## Co2FeSi (Fm-3m)
vdW-DF3-opt2 results
net spin moment: 1.3 μB/atom
measured: saturation moment per atom 1.5 μB (L2_1 Heusler)

## LaVI5O16 (P21/c)
SCAN results
net spin moment: 0.0 μB/atom

## calcite-type vanadium borate
revPBE+D3 results
net spin moment: 0.4 μB/atom
measured: net moment 0.362 μB/atom (from static magnetisation)

## rock-salt manganese(II) oxide
LDA results
remark: in its own antiferromagnetic order
net spin moment: 0.0 μB/atom

## 1T-chromium ditelluride
r²SCAN+rVV10 results
net spin moment: 0.9 μB/atom
measured: saturation moment per atom 0.5667 μB

## CsCl-type ScIr
vdW-DF3-opt2 results
net spin moment: 0.0 μB/atom

## ZrCl3 (P63/mcm)
PBE results
net spin moment: 0.0 μB/atom

## kagome-staircase nickel orthovanadate
r2SCAN results
net spin moment: 0.2 μB/atom

## Mn₂Al₃Si₃O₁₁(OH)₃ (No. 11)
revTPSS results
remark: in its own antiferromagnetic order
net spin moment: 0.0 μB/atom

## KYbSiS₄ (No. 4)
revTPSS results
remark: in its own antiferromagnetic order
net spin moment: 0.0 μB/atom

## D03 Fe₃Ga
r²SCAN+D3 results
net spin moment: 1.9 μB/atom

## A15 trichromium silicide
SCAN results
remark: in its own antiferromagnetic order
net spin moment: 0.0 μB/atom

## rhodochrosite (MnCO3) (R-3c)
BEEF-vdW results
remark: in its own antiferromagnetic order
net spin moment: 0.0 μB/atom

## CsMnBr₃ (cesium manganese bromide) (No. 194)
r²SCAN+U+rVV10 results
remark: in its own antiferromagnetic order
net spin moment: 0.0 μB/atom

## Heusler Mn₂VAl (No. 225)
PBE+D3 results
net spin moment: 0.5 μB/atom
measured: saturation moment per atom 0.5 μB (L2_1 Heusler)

## CsGdZnTe₃ (No. 63)
vdW-DF3-opt2 results
remark: in its own antiferromagnetic order
net spin moment: 0.0 μB/atom

## Zr2Ga (I4/mcm)
PBEsol results
net spin moment: 0.0 μB/atom

## CsTi₃Bi₅ (No. 191)
PBEsol results
net spin moment: 0.0 μB/atom

## EuGa2Se4 (Fddd)
r2SCAN results
net spin moment: 0.0 μB/atom

## Mn₂ZnAs₂ (No. 164)
PBE results
remark: in its own antiferromagnetic order
net spin moment: 0.0 μB/atom

## α-manganese arsenide (No. 194)
vdW-DF3-opt2 results
remark: in its own antiferromagnetic order
net spin moment: 0.0 μB/atom
measured: saturation moment per atom 1.7 μB (NiAs type, 0 K)

## Rh₂Si (No. 62)
r²SCAN-L results
net spin moment: 0.0 μB/atom

## Fe₃Si (triiron silicide) (No. 225)
AM05 results
net spin moment: 1.2 μB/atom
measured: net moment 1.2 μB/atom (roughly)

## L21 Pd₂TiSn
vdW-DF3-opt2 results
net spin moment: 0.0 μB/atom

## olivine lithium iron phosphate
PBE+D3 results
remark: D3 may have made this false; in its own antiferromagnetic order
net spin moment: 0.0 μB/atom
measured: saturation moment per atom 0.6286 μB (orthorhombic olivine, single crystal, in a saturating field, 5 K, pulsed-field magnetization)

## α-manganese molybdate
optB88-vdW results
remark: in its own antiferromagnetic order
net spin moment: 0.0 μB/atom

## rock-salt samarium monosulfide (No. 225), valence configuration includes 4f
r²SCAN0 results
net spin moment: 3.0 μB/atom

## A15 triniobium aluminide
HSE06 results
net spin moment: 0.0 μB/atom

## half-Heusler MnPtSn (F-43m)
r²SCAN+rVV10 results
net spin moment: 1.3 μB/atom
measured: net moment 1.14 μB/atom

## full-Heusler Co₂TiSn
B3LYP results
net spin moment: 0.5 μB/atom
measured: saturation moment per atom 0.482 μB (L2_1)

## A15 V3Sn (Pm-3n)
r²SCAN+rVV10 results
remark: in its own antiferromagnetic order
net spin moment: 0.0 μB/atom

## EuF₃ (europium(III) fluoride) (No. 62)
PBEsol results
net spin moment: 1.5 μB/atom